Computed values

Q: What does GGA-PBEsol give for the (010) surface of Pt6Co5W (Cmmm) (11.3 Å film)?
A: The γ_surf is 2.5 J/m^2.

Task: estimate the B3PW91 result for Al3InO4 (Amm2) (remark: doubtful: the cell and its end members may not have kept one structure).
Answer: ΔE_mix vs. I4/mmm InO and I4/mmm AlO -15.73 meV/atom

Task: estimate the GGA-PBEsol result for PdCoTi4 (P4/mmm).
Answer: density of states within about 0.2 eV of the Fermi energy 0.770 states/eV per atom, spin polarization around the Fermi energy 2.14 %, polycrystalline shear modulus in the Voigt-Reuss-Hill approximation 59.84 GPa, VRH-averaged elastic modulus E 159.3 GPa, single-crystal elastic constant C11 238.7 GPa and single-crystal elastic constant C12 102.1 GPa

Task: estimate the BEEF-vdW result for PdNi3Rh8Ti4 (I4/mmm) (remark: doubtful: it includes the strain energy of another functional's geometry).
Answer: formation energy per atom -0.6 eV atom⁻¹

Task: estimate the GGA-PBEsol result for the (11-20) surface of NiRh3Ru4 (P-6m2) (4.0 Å film).
Answer: γ_surf 3.2 J/m^2

Task: estimate the HSEsol result for a (110) film of Cs2TlMnCl6 (about 8 Å thick (on the ordered crystal's own axes), with F for the outermost Cl).
Answer: magnetic moment per atom 0.4 μ_B/atom

Task: estimate the r²SCAN result for N-site O (site 3 of 4) in W5Ti2C3N4 (P3m1) (8.33% O).
Answer: lattice parameter a 2.893 Å, unit-cell edge length c 19.78 Å, average bond length at the dopant site (6 nearest neighbors) 2.221 Å and ΔV_atom/V_atom 0.177 %

Q: What does r²SCAN give for Zn4STe3 (P3m1)?
A: The lattice parameter a is 4.199 Å and the unit-cell edge length c is 13.76 Å.

Q: What does r²SCAN give for O-site As in cubic Y2O3 (Ia-3) (1 in 24)?
A: The calculated HOMO-LUMO gap is 1.103 eV.

Q: What does LDA give for Rh2RuTa (P4/mmm)?
A: The density of states within about 0.4 eV of the Fermi energy is 0.788 states/eV per atom.

Q: What does r²SCAN give for BeMg2Hg2Se3Te2 (Cm)?
A: The ρ is 5.660 g/cm3, the ⟨dNN⟩ is 2.514 Å, the lattice parameter a is 14.35 Å, the cell length b is 4.276 Å, the unit-cell edge length c is 10.48 Å and the lattice angle β of the conventional cell is 119.8 °.

Q: What does r²SCAN0 give for vanadium-site Sb in α-V2Cu3O8 (1 in 4)?
A: The calculated maximum gap around the Fermi energy is 4.364 eV, the calculated HOMO-LUMO gap is 4.364 eV, the net spin magnetization integrated over the cell is 6 μB and the maximum spin magnetic moment on a single atom is 0.790 μB.
Experiment gives undoped V2Cu3O8 (P-1) a band gap of 2.18 eV (powder, diffuse reflectance).

Task: estimate the HLE17 result for BiAgF4 (I41md) (remark: doubtful).
Answer: mh* (harmonic average over directions) 3.572 m_0

Task: estimate the MS1 result for the (10-10) surface of Mg4Pd2Ag3 (P-3m1) (15.6 Å film) (remark: doubtful: it includes the strain energy of another functional's geometry).
Answer: γ_surf 1.2 J/m^2

Task: estimate the r²SCAN+SOC result for NbIr (P4/mmm).
Answer: density of states within about 0.4 eV of the Fermi energy 0.829 states/eV per atom

Task: estimate the AM05 result for the (010) surface of Cd5Se3Te2 (R3m) (8.8 Å film) (remark: doubtful: it includes the strain energy of another functional's geometry).
Answer: γ_surf 0.3 J/m^2

Q: What does HSE give for a neutral Au vacancy (site 1 of 2) in Ba2Au3Cu (Fmmm) (36-atom cell)?
A: The density of states within about 0.4 eV of the Fermi energy is 0.340 states/eV per atom.

Q: What does GGA-PBEsol give for AuNi3C (Pm-3m)?
A: The density of states within about 0.4 eV of the Fermi energy is 0.905 states/eV per atom, the spin polarization around the Fermi energy is -8.53 % and the maximum spin magnetic moment on a single atom is 0.158 μB.

Q: What does r²SCAN+rVV10 give for a neutral Ti vacancy (site 3 of 5) in NiPt4Ti5Ge5 (Cm) (45-atom cell, from the pure elements)?
A: The energy of formation is 4.6 eV.

Task: estimate the LDA result for Ir8Nb2PbMg5 (Fmm2) (close pair) (remark: doubtful: the average over energy may be far from the value at the Fermi level itself, and can even change the other way).
Answer: density of states within about 0.4 eV of the Fermi energy 0.398 states/eV per atom

Q: What does r²SCAN+D3(BJ)+SOC give for Hf substituting for Ti (11-fold site) in Ti2As (P31m) (1 in 18) (remark: doubtful: it includes the strain energy of another functional's geometry)?
A: The energy of substitution is 0.0 eV.

Task: estimate the LDA result for the (100) surface of NaO2Cl (C2/c) (14.5 Å film) (remark: doubtful: it includes the strain energy of another functional's geometry).
Answer: γ_surf 0.3 J/m^2

Q: What does r²SCAN give for the (010) surface of MoV5 (C2/m) (8.5 Å film)?
A: The γ_surf is 2.7 J/m^2.

Q: What does LAK give for TaRb2CsS2Se2 (Fmm2)?
A: The volume is 36 A^3/atom.

Task: estimate the r²SCAN+D3(BJ)-ATM result for a neutral Y antisite on the Sc site (site 2 of 2) in ScYN2 (C2/m) (32-atom cell, from the pure elements) (remark: doubtful: it includes the strain energy of another functional's geometry).
Answer: energy of formation 0.4 eV

Q: What does r²SCAN give for Cu3AsSe4 (Pmn21)?
A: The density of states within about 0.4 eV of the Fermi energy is 0.299 states/eV per atom.

Task: estimate the r²SCAN+D3(BJ)-ATM result for the (010) surface of K2SrCd2O4 (C2/m) (5.6 Å film).
Answer: γ_surf 0.8 J/m^2

Task: estimate the r²SCAN result for Se-site Bi (3-fold site) in ZrCuKSe3 (Cmcm) (1 in 18).
Answer: energy of substitution 3.0 eV

Task: estimate the TM result for the (111) surface of vacancy-ordered double perovskite Rb2HfCl6 (Fm-3m) (11.7 Å film).
Answer: IP 7.0 eV

Task: estimate the r²SCAN result for a neutral H vacancy (2-fold site) in Rb2CrH5 (P4/mmm) (32-atom cell) (remark: not the ground state).
Answer: net spin magnetization integrated over the cell 13 μB and maximum spin magnetic moment on a single atom 2.576 μB

Task: estimate the GGA-PBEsol result for SnCd3S4 (P4/mmm).
Answer: density of states within about 0.4 eV of the Fermi energy 0.137 states/eV per atom

Q: What does HSE06+D3(BJ) give for MoTaS3Se (Cm) (remark: doubtful: it includes the strain energy of another functional's geometry)?
A: The formation energy per atom is -1.1 eV atom⁻¹.